InNi$_{5}$ (space group P-62m)
functional: MS-B86bl
density of states within about 0.2 eV of the Fermi level: 1.159 states/eV per atom
spin polarisation near the Fermi level: -58.05 %
largest spin moment on one atom: 0.518 μB

Nb$_{3}$GeO$_{6}$ (space group P6$_{3}$22), -0.8% biaxial strain in the (0001) plane
functional: r2SCAN meta-GGA
density of states within about 0.4 eV of the Fermi level: 0.436 states/eV per atom
energy relative to the unstrained cell: 2.610 meV/atom
mean in-plane stress, positive in tension: -3.727 GPa

Pd$_{10}$SeS$_{7}$ (space group P1), +1% uniaxial strain along [010]
functional: HSE06 hybrid DFT
calculated band gap: 0.0 eV

FeCo$_{7}$ (space group Fm-3m)
functional: DFT (PBEsol)
net moment: 1.7 μB per atom

hafnia (HfO$_{2}$) (space group Pca2$_{1}$), -2.25% uniaxial strain along [001], other dimensions held
functional: HSE06 hybrid DFT
mean distance to the nearest neighbour: 2.054 Å
shortest distance from O to its first shell of neighbours: 2.028 Å
longest distance from O to its first shell of neighbours: 2.214 Å

Ga$_{2}$Al$_{2}$BAs$_{5}$ (space group R3m), -1.2% uniaxial strain along [0001]
functional: SevenNet-0 (machine-learned potential)
volume: 21 Å³ per atom

Lu$_{2}$NbVO$_{8}$ (space group C2), at 1.5 GPa
functional: r2SCAN meta-GGA
onset of strong absorption (10 per μm): 3.464 eV
reflectance at 589 nm: 17.32 %
refractive index at 589 nm: 2.426
extinction coefficient at 589 nm: 0.000
refractive index at 193 nm: 2.323
extinction coefficient at 193 nm: 1.041

Co$_{2}$Cu$_{2}$Ni$_{3}$ (space group R3m), on the lattice of Co2Pd2Ni3
functional: DFT (PBEsol)
density of states within about 0.2 eV of the Fermi level: 1.149 states/eV per atom
spin polarisation near the Fermi level: -68.71 %
largest spin moment on one atom: 1.752 μB

La2Fe2CSi2 (space group C2/m)
functional: r2SCAN meta-GGA
mean distance from the Fe site to its first shell of neighbours: 1.787 Å

Ga$_{13}$C$_{2}$ (space group R-3m)
functional: r2SCAN meta-GGA
energy of formation: 0.2 eV per atom

Ga3Fe2Ce (space group No. 191)
functional: DFT (PBEsol)
remark: doubtful
net moment: 0.0 μB per atom

PtFe$_{15}$ (space group Pm-3m)
functional: PBEsol+DMFT
largest lasting moment of a d shell in the paramagnet: 1.884 μB
largest instantaneous moment of a d shell: 2.396 μB

AgNi$_{8}$CuSn$_{2}$ (space group P3m1)
functional: PET-OMat-S (machine-learned potential)
volume: 13 Å³ per atom

Mg2NiCu (space group Fm-3m)
functional: SCAN
energy of formation: -0.1 eV per atom

CrNi (space group Pm-3m)
functional: PBEsol+SOC
net moment: 0.0 μB per atom

CsVCl$_{6}$ (space group C2/m)
functional: HSE06 hybrid DFT
energy of formation: -1.3 eV per atom

Sc$_{3}$AuGa$_{3}$Ge$_{2}$ (space group P-62m)
functional: r2SCAN meta-GGA
density: 7.024 g/cm³
mean distance to the nearest neighbour: 2.676 Å
lattice constant a: 6.787 Å
lattice constant c: 4.067 Å
mean distance from the Au site to its 9 nearest neighbours: 2.704 Å

Mn3GeN2 (space group P63/mmc)
functional: r2SCAN meta-GGA
energy of formation: -0.4 eV per atom

NbSe2 (space group P63/mmc), +1.5% uniaxial strain along [1-100]
functional: vdW-DF-cx
density of states within about 0.4 eV of the Fermi level: 0.636 states/eV per atom

FeCo$_{3}$Ge (space group Cmcm), at 4 GPa
functional: HSE06 hybrid DFT
net moment: 1.6 μB per atom

InGaSSe (space group Pmn2$_{1}$)
functional: r2SCAN meta-GGA
calculated smallest direct gap: 1.952 eV

LuAu$_{2}$ (space group P6/mmm), +3.6% uniaxial strain along [0001], other dimensions held
functional: r2SCAN+D4
calculated band gap: 0.0 eV

ZrIrCo (space group Imma), -0.5% biaxial strain in the (010) plane
functional: r2SCAN meta-GGA
volume: 15 Å³ per atom

orthorhombic cesium lead bromide (space group Pnma), -2% uniaxial strain along [001]
functional: DFT (PBEsol)
volume: 36 Å³ per atom
observed: unstrained CsPbBr3 (Pnma): volume 39.66 Å³/atom (293 K, diffraction)

Mg2Pt9Pd (space group P4/mmm)
functional: HSE06 hybrid DFT
bulk modulus: 222 GPa

La2LuScO6 (space group P-6m2)
functional: HSEsol
calculated smallest direct gap: 2.968 eV

Mg$_{4}$SnS$_{2}$Se$_{3}$ (space group R-3m)
functional: r2SCAN meta-GGA
volume: 21 Å³ per atom

RbTe (space group Pbam), +2.4% uniaxial strain along [100], other dimensions held
functional: DFT (PBEsol)
remark: doubtful
mean electronic relative permittivity: 6.532
long-wavelength refractive index (mean over directions): 2.556

TaNbWMo (space group F-43m)
functional: MS2
density of states within about 0.2 eV of the Fermi level: 0.617 states/eV per atom
mean Fermi velocity: 7.643 10⁵ m/s

CuCoRhF6 (space group P312)
functional: r2SCANh
net moment: 0.3 μB per atom

W4AlGeC2 (space group P-6m2)
functional: PET-OMat-S (machine-learned potential)
energy of formation: 0.1 eV per atom

CsPH (space group C2/m), on the lattice of CsAsH
functional: DFT (PBEsol)
shear modulus (Hill average): 4.47 GPa
Young's modulus (Hill average): 11.19 GPa
Poisson's ratio (Hill average): 0.253
longitudinal speed of sound in a polycrystal: 2.015 km/s
transverse speed of sound in a polycrystal: 1.159 km/s